{"compound": "Na2CuAgCo4O8", "space_group": "P-1", "method": "r2SCAN", "density [g/cm³]": 6.332, "mean distance to the nearest neighbour [Å]": 2.008, "lattice constant a [Å]": 5.616, "lattice constant b [Å]": 5.737, "lattice constant c [Å]": 5.753, "mean distance from Ag to its 6 nearest neighbours [Å]": 2.380}
{"compound": "ZnVF5", "space_group": "C2/c", "method": "r2SCAN", "density [g/cm³]": 4.014, "mean distance to the nearest neighbour [Å]": 1.925, "lattice constant b [Å]": 6.134, "lattice constant c [Å]": 7.471, "β of the conventional cell [°]": 116.5, "mean distance from Zn to its 5 nearest neighbours [Å]": 2.011}
{"compound": "K4ZnP2", "space_group": "R-3m", "method": "r2SCAN", "density [g/cm³]": 1.972, "mean distance to the nearest neighbour [Å]": 2.828, "lattice constant a [Å]": 5.631, "lattice constant c [Å]": 26.10, "mean distance from P to its nearest neighbour [Å]": 2.194, "measured": "a = 5.664, c = 26.101 Å (diffraction)"}
{"compound": "InAlO3", "space_group": "R3c", "method": "PBE", "density [g/cm³]": 5.977, "mean distance to the nearest neighbour [Å]": 1.951, "lattice constant a [Å]": 5.199, "lattice constant c [Å]": 13.52, "mean distance from In to its 6 nearest neighbours [Å]": 2.214}
{"compound": "Sn2GeSi21", "space_group": "Cmm2", "method": "PBE", "density [g/cm³]": 2.724, "mean distance to the nearest neighbour [Å]": 2.386, "lattice constant a [Å]": 9.560, "lattice constant b [Å]": 11.79, "lattice constant c [Å]": 9.733, "mean distance from Ge to its 4 nearest neighbours [Å]": 2.441}
{"compound": "ordered Rb0.25Na0.75MgF3", "space_group": "Im-3m", "method": "PBE", "density [g/cm³]": 3.134, "mean distance to the nearest neighbour [Å]": 2.156, "lattice constant a [Å]": 7.980, "mean distance from Rb to its 12 nearest neighbours [Å]": 2.869, "mean distance from Na to its 12 nearest neighbours [Å]": 2.806}
{"compound": "Si6CSnGe4", "space_group": "Cm", "method": "PBE", "density [g/cm³]": 3.999, "mean distance to the nearest neighbour [Å]": 2.278, "lattice constant a [Å]": 16.82, "lattice constant b [Å]": 3.832, "lattice constant c [Å]": 7.791, "β of the conventional cell [°]": 102.8}
{"compound": "ordered Al4Sb0.5As2.5Bi", "space_group": "I-42m", "method": "PBE", "density [g/cm³]": 4.425, "mean distance to the nearest neighbour [Å]": 2.550, "lattice constant a [Å]": 5.960, "lattice constant c [Å]": 23.89, "mean distance from Sb to its 4 nearest neighbours [Å]": 2.660, "mean distance from As to its 4 nearest neighbours [Å]": 2.521}
{"compound": "In4YGaAl6N12", "space_group": "P1", "method": "PBEsol", "density [g/cm³]": 5.203, "mean distance to the nearest neighbour [Å]": 1.948, "lattice constant a [Å]": 6.323, "lattice constant b [Å]": 6.594, "lattice constant c [Å]": 8.434, "mean distance from Ga to its 4 nearest neighbours [Å]": 1.979}
{"compound": "spinel MgAl2S4", "method": "PBE", "density [g/cm³]": 2.553, "mean distance to the nearest neighbour [Å]": 2.434, "lattice constant a [Å]": 10.24, "mean distance from Al to its 6 nearest neighbours [Å]": 2.444}
{"compound": "Th3Rh3AlGa2", "space_group": "Amm2", "method": "r2SCAN", "density [g/cm³]": 10.61, "mean distance to the nearest neighbour [Å]": 2.783, "lattice constant a [Å]": 4.121, "lattice constant b [Å]": 12.45, "lattice constant c [Å]": 7.147, "mean distance from Al to its 6 nearest neighbours [Å]": 2.746}
{"compound": "ordered Sn0.25Ge0.75O2", "space_group": "C222", "method": "PBEsol", "density [g/cm³]": 5.688, "mean distance to the nearest neighbour [Å]": 1.911, "lattice constant a [Å]": 5.366, "lattice constant b [Å]": 9.396, "lattice constant c [Å]": 5.380, "mean distance from Sn to its 6 nearest neighbours [Å]": 2.033}
{"compound": "CaMgCo4S8", "space_group": "F-43m", "method": "PBEsol", "density [g/cm³]": 3.897, "mean distance to the nearest neighbour [Å]": 2.288, "lattice constant a [Å]": 9.825, "mean distance from Mg to its 4 nearest neighbours [Å]": 2.447, "mean distance from Ca to its 4 nearest neighbours [Å]": 2.542}
{"compound": "ordered TlGaSe0.5Te0.5S", "space_group": "Pma2", "method": "PBEsol", "density [g/cm³]": 6.710, "mean distance to the nearest neighbour [Å]": 2.595, "lattice constant a [Å]": 6.353, "lattice constant b [Å]": 7.987, "lattice constant c [Å]": 7.987, "mean distance from Te to its 2 nearest neighbours [Å]": 2.630}
{"compound": "ordered Al0.25In0.25Ga0.5P", "space_group": "I-42m", "method": "PBEsol", "density [g/cm³]": 3.930, "mean distance to the nearest neighbour [Å]": 2.383, "lattice constant a [Å]": 5.547, "lattice constant c [Å]": 11.12, "mean distance from In to its 4 nearest neighbours [Å]": 2.521, "mean distance from Al to its 4 nearest neighbours [Å]": 2.360}
{"compound": "Rb2KAsClF5", "space_group": "I4mm", "method": "r2SCAN", "density [g/cm³]": 2.687, "mean distance to the nearest neighbour [Å]": 2.306, "lattice constant a [Å]": 6.320, "lattice constant c [Å]": 12.85, "mean distance from F to its nearest neighbour [Å]": 1.951, "mean distance from Cl to its nearest neighbour [Å]": 3.198}
{"compound": "K2NaNb3S9", "space_group": "P3m1", "method": "PBE", "density [g/cm³]": 3.084, "mean distance to the nearest neighbour [Å]": 2.491, "lattice constant a [Å]": 6.907, "lattice constant c [Å]": 8.711, "mean distance from K to its 12 nearest neighbours [Å]": 3.492, "mean distance from Na to its 12 nearest neighbours [Å]": 3.494}
{"compound": "Pb4Ga2NbVO12", "space_group": "I4/mmm", "method": "PBEsol", "density [g/cm³]": 8.993, "mean distance to the nearest neighbour [Å]": 2.066, "lattice constant a [Å]": 5.528, "lattice constant c [Å]": 15.76, "mean distance from Nb to its 6 nearest neighbours [Å]": 1.985, "mean distance from V to its 6 nearest neighbours [Å]": 1.888}
{"compound": "ordered Zn0.25Cd0.75S0.5Se0.5", "space_group": "Fmm2", "method": "PBE", "density [g/cm³]": 4.941, "mean distance to the nearest neighbour [Å]": 2.484, "lattice constant a [Å]": 8.383, "lattice constant b [Å]": 8.440, "lattice constant c [Å]": 11.87, "mean distance from Cd to its 4 nearest neighbours [Å]": 2.625}
{"compound": "SnSeS", "space_group": "P2/m", "method": "r2SCAN+D3(BJ)", "density [g/cm³]": 5.147, "mean distance to the nearest neighbour [Å]": 2.622, "mean distance from S to its 3 nearest neighbours [Å]": 2.592, "mean distance from Se to its 3 nearest neighbours [Å]": 2.689}
{"compound": "Ni3PdSiGe3", "space_group": "Pm", "method": "PBEsol", "density [g/cm³]": 8.129, "mean distance to the nearest neighbour [Å]": 2.348, "lattice constant c [Å]": 11.68, "β of the conventional cell [°]": 90.29, "mean distance from Pd to its 10 nearest neighbours [Å]": 2.612, "mean distance from Ni to its 10 nearest neighbours [Å]": 2.561}
{"compound": "La5Y3O8H8", "space_group": "P-4m2", "method": "PBE", "density [g/cm³]": 5.242, "mean distance to the nearest neighbour [Å]": 2.348, "lattice constant a [Å]": 7.891, "lattice constant c [Å]": 5.582, "mean distance from La to its 8 nearest neighbours [Å]": 2.455, "mean distance from Y to its 8 nearest neighbours [Å]": 2.377}
{"compound": "ordered InBr0.25Cl0.25I0.5", "space_group": "Cm", "method": "PBEsol", "density [g/cm³]": 5.362, "mean distance to the nearest neighbour [Å]": 3.062, "lattice constant a [Å]": 15.29, "lattice constant b [Å]": 4.540, "lattice constant c [Å]": 9.151, "β of the conventional cell [°]": 126.1}
{"compound": "Hf5N5S2", "space_group": "C2/m", "method": "r2SCAN", "density [g/cm³]": 9.984, "mean distance to the nearest neighbour [Å]": 2.224, "lattice constant a [Å]": 10.86, "lattice constant b [Å]": 3.076, "lattice constant c [Å]": 10.88, "β of the conventional cell [°]": 109.9}